TiHfWC3 (space group Imm2) was studied in vdW-DF-C09, where its density of states within about 0.2 eV of the Fermi level equals 0.300 states/eV per atom. Within DFT (r2SCAN), BaHfP$_{2}$O$_{8}$ (space group C2/m, No. 12) is found to have a volume of 15 Å³/atom. Within DFT (PBEsol), In2GaAlSb4 (space group Amm2) is found to have a calculated band gap of 0.0 eV. RbCrS$_{2}$ (space group R3m, No. 160) (-1% (10$\bar{1}$0) biaxial strain) was studied in MS-PBEl, where its calculated band gap equals 1.9 eV. CaZrCo$_{2}$ (space group P4/mmm, No. 123) was studied in DFT (r2SCAN), where its density equals 5.734 g/cm³, its mean distance to the nearest neighbour equals 2.784 Å, its lattice constant a equals 3.255 Å, its lattice constant c equals 6.812 Å and its mean distance from the Co site to its 13 nearest neighbours equals 2.985 Å. W$_{8}$Pd (space group I4/mmm, No. 139) was studied in DFT (PBEsol), where its volume equals 16 Å³/atom. Nb$_{2}$MoZn (space group P4/mmm, No. 123) ([110] axis strained uniaxially by -1.5%) was studied in DFT (PBEsol), where its volume equals 16 Å³/atom. Within rVV10, NbSn$_{3}$S$_{7}$Se (space group P3m1, No. 156) is found to have a volume of 23 Å³/atom. Within hybrid DFT (HSE06), Sr3PbO4 (space group I4mm) (remark: doubtful: it includes the strain energy of another functional's geometry) is found to have an energy of mixing from PbO and SrO in the P4/nmm structure of -7.581 meV/atom. TaW2Mo (space group Immm) was studied in DFT-LDA, where its density of states within about 0.2 eV of the Fermi level equals 0.397 states/eV per atom and its mean Fermi velocity equals 8.011 10⁵ m/s. TiZnGe (space group P$\bar{6}$m2, No. 187) was studied in DFT-LDA, where its volume equals 14 Å³/atom. Zr$_{2}$GaSb$_{3}$ (space group P$\bar{4}$m2, No. 115) (under +1.2% shear between [100] and [001]) was studied in hybrid DFT (HSE06), where its density of states within about 0.2 eV of the Fermi level equals 0.281 states/eV per atom, its energy relative to the unstrained cell equals 0.711 meV/atom and its shear stress equals 0.841 GPa. Cd$_{3}$ZnS$_{2}$Se$_{2}$ (space group P3m1, No. 156) was studied in DD-RSH-CAM, where its calculated smallest direct gap equals 2.287 eV. Within DFT (PBEsol), 4H-carborundum (-1% (11$\bar{2}$0) biaxial strain) is found to have a calculated smallest direct gap of 3.236 eV. In experiments on unstrained SiC (3C, F-43m), the smallest direct gap is 5.8 eV (X5v-X1c critical point transition, assigned with band calculation, reflectivity). MgInBr2Cl (space group P4/mmm) (+3% uniaxial strain along [110]) was studied in DFT-LDA, where its volume equals 26 Å³/atom. In$_{4}$BP$_{4}$Bi (space group Imm2, No. 44) was studied in DFT (r2SCAN), where its calculated band gap equals 0.0 eV. Within hybrid DFT (HSE06), Sr$_{3}$In$_{2}$O$_{5}$Se (space group P4/mmm, No. 123) (fixed Ba$_{3}$In$_{2}$O$_{5}$Se cell) is found to have a mean distance to the nearest neighbour of 2.413 Å and a mean distance from the Sr site to its first shell of neighbours of 2.918 Å. trigonal ZrGeS3Te (space group P3m1) (at the lattice parameters of ZrSnS3Te) was studied in DFT-LDA, where its density of states within about 0.2 eV of the Fermi level equals 0.206 states/eV per atom. RbLi2YCl6 (space group R-3) was studied in hybrid DFT (HSE06), where its calculated band gap equals 6.8 eV. InB4PSbAs3 (space group P1) was studied in DFT (PBEsol), where its energy of formation equals 0.1 eV/atom. AgGa$_{2}$BiTe$_{2}$ (space group I$\bar{4}$m2, No. 119) was studied in rMGGAC, where its mean electron mass equals 0.08 m_e. Ga$_{2}$AlB$_{3}$N$_{2}$Sb$_{4}$ (space group Cm, No. 8) was studied in DFT (r2SCAN), where its volume equals 18 Å³/atom. ordered In$_{0.8}$Ga$_{0.2}$N (space group Imm2, No. 44) was studied in sX-LDA, where its calculated smallest direct gap equals 0.407 eV. Measurements on In0.8Ga0.2N (alloy, P63mc) find a band gap of 0.98 eV (film, 10 K, photoluminescence). Cd2Si2P3As (space group C2) (on the lattice of Mg2Si2P3As) was studied in hybrid DFT (HSE06), where its calculated smallest direct gap equals 1.748 eV.